* orthorhombic barium disilicide, [001] axis strained uniaxially by +0.5%: PET-OMat-S (machine-learned potential) volume 29.8 A^3/atom [expt.: unstrained BaSi2 (Pnma): volume 29.03 Å³/atom (diffraction)]
* rhombohedral TaNbV$_{3}$Al intermetallic [R3m]: DFT (PBEsol) electronic DOS in a window of about ±0.4 eV centered on the Fermi energy 1.057 states/eV per atom, frequency of the highest optical mode at Γ in the computed cell 462.5 cm-1, enthalpy of mixing ΔH$_{mix}$ from the R$\bar{3}$m end members Nb$_{2}$V$_{3}$Al and Ta$_{2}$V$_{3}$Al 0.433 meV per atom
* AgGaTe2 [I-42d], +3% biaxial strain in the (110) plane, other dimensions held: DD-r2SCANH calculated band gap 1.07 eV [expt.: unstrained AgGaTe2 (I-42d): band gap 1.32 eV]
* rhombohedral Sn$_{2}$Si$_{3}$C$_{4}$Ge [R3m], at 3 gigapascals: r2SCAN meta-GGA minimum optical phonon frequency ω$_{min}$ at the Γ point (imaginary modes negative) 68.23 cm-1